1. InAlB2N4 in Pm: DFT-PBE bulk modulus K 177 GPa
2. ordered GaAs0.8Sb0.2 in Imm2, (010) biaxial strain, ε = +1%: PBE+D3 theoretical minimum vertical band gap 0.159 eV
3. Nb2CuAl in Pmmm: DFT-r2SCAN density of states within about 0.2 eV of the Fermi energy 0.562 states/eV per atom, mean carrier speed at the Fermi energy 4.096 10⁵ m/s
4. Pt in Fm-3m, +2.4% biaxial strain in the (111) plane: LAK mean atomic volume 16.3 Å3/atom [measured: unstrained Pt (Fm-3m): volume = 15.08 Å³/atom (diffraction)]
5. ordered Hf0.5Zr0.5N in C2/m: LAK density of states within about 0.4 eV of the Fermi energy 0.298 states/eV per atom
6. TiPtS2Se2 in P2/m: rev-vdW-DF2 (remark: doubtful: the gap is so narrow that the bands may be inverted) hole eff. mass (directional harmonic avg.) 0.395 m_0
7. Be4CdS5 in I-4m2: DFT-HSE06 theoretical minimum vertical band gap 3.806 eV
8. molybdenum diselenide, nanosheet: HSE03 electron affinity (EA) 3.71 eV
9. NaScBi2Sb2 in Pm: DFT-PBE cell length a 4.622 Å, lattice parameter b 4.326 Å, unit cell dimension c 8.773 Å, mass density 7.155 g/cm^3, mean distance to the closest neighbouring atom 3.150 Å, β (conventional cell) 105.2 °
10. GeSi2 in C2/m, (001) biaxial strain, ε_∥ = -4.5%, ε_⊥ = 0: GFN1-xTB (tight binding) energy relative to the unstrained structure 65.06 meV per atom, mean in-plane stress (negative in compression) -11.35 GPa
11. Pb2ZrHfO6 in R3m, +0.8% strain applied along the [0001] axis: PET-OMAD-S (machine-learned potential) energy relative to the unstrained structure 0.414 meV per atom, tension-positive uniaxial stress 1.181 GPa
12. ScPb2NbO6 in Amm2, (100) biaxial strain, ε = -4.5%: DFT-PBEsol (remark: doubtful) hole eff. mass (directional harmonic avg.) 0.694 m_0
13. ordered Sc0.75Al0.25N in P-43m, +1.5% strain applied along the [110] axis: DFT-PBEsol theoretical minimum vertical band gap 2.435 eV
14. InNbO4 in P-4m2, at 2 GPa: DFT-PBE hole eff. mass (directional harmonic avg.) 1.529 m_0
15. 3R-WS2 in R3m: rev-vdW-DF2 mean atomic volume 17.9 Å3/atom [measured: volume = 17.74 Å³/atom (diffraction)]
16. EuMnCoAs2 in I-4m2, ε = +2.4% along [110], all other strain components zero: SevenNet-0 (machine-learned potential) energy relative to the unstrained structure 3.696 meV per atom, tension-positive uniaxial stress 2.698 GPa
17. ordered CoSi0.5Ge0.5 in P4/mmm, +1% strain applied along the [110] axis: DFT-r2SCAN magnetization M 0.47 μB per atom
18. HfVSn2S8 in C2/m: MACE-MPA-0 (machine-learned potential) bulk modulus K 42 GPa
19. ordered W0.5Mo0.5Al2 in F222: SevenNet-l3i5 (machine-learned potential) lowest Γ-point phonon frequency excluding acoustic modes (imaginary reported as negative) -64.12 cm⁻¹
20. Mg4GeSiO8 in F-43m, on the lattice of Mg4SnSiO8: PBE0+D3(BJ)-ATM theoretical energy band gap 6.04 eV
21. Mg2MoB6 in P6/mmm: DFT-PBE mean atomic volume 9.3 Å3/atom
22. ScAl5N6 in C2/m, +2% uniaxial strain along [010], other dimensions held: DFT-PBEsol lowest Γ-point phonon frequency excluding acoustic modes (imaginary reported as negative) 237.1 cm⁻¹, average electronic part of the relative permittivity 6.156, long-wavelength index of refraction (isotropic average) 2.481
23. Si5C3Ge2 in I-4m2, (001) biaxial strain, ε = +1.6%: DFT-PBEsol density of states within about 0.2 eV of the Fermi energy 0.196 states/eV per atom, mean in-plane stress (negative in compression) 2.376 GPa
24. HfTaSe4 in P2/m: DFT-PBE (remark: doubtful: it includes the strain energy of another functional's geometry) formation energy from the elements -1.02 eV per atom
25. Zn5Ge3O8 in Cm, at a pressure of 1 GPa: DFT (LDA) average electron effective mass 0.21 m_0
26. AgInAsCl in I212121, (001) biaxial strain, ε = +2%: HSE06@PBE theoretical minimum vertical band gap 1.182 eV
27. TiSn2S6, nanosheet, strained -0.75% along both in-plane axes: DFT (LDA) theoretical minimum vertical band gap 0.792 eV
28. CdZnO2 in P3m1, -2.4% biaxial strain in the (0001) plane: DFT-PBEsol cell length a 3.292 Å, unit cell dimension c 5.758 Å, mass density 6.446 g/cm^3, mean distance to the closest neighbouring atom 2.003 Å, distance from zinc to the closest atom in its first coordination shell 1.925 Å, maximum distance from Zn to its first-shell neighbors 2.006 Å
29. ZnScAlS4 in R3m, at 4 GPa: DFT-PBEsol mean atomic volume 19.0 Å3/atom
30. ordered Ga0.5Al0.5N in R3m: PBE+D3(BJ) theoretical energy band gap 2.61 eV
31. RbScRu2O6 in I-42m: DFT-PBEsol mean atomic volume 11.4 Å3/atom
32. MgZn4S3Se2 in R3m: DFT-PBE average electron effective mass 0.15 m_0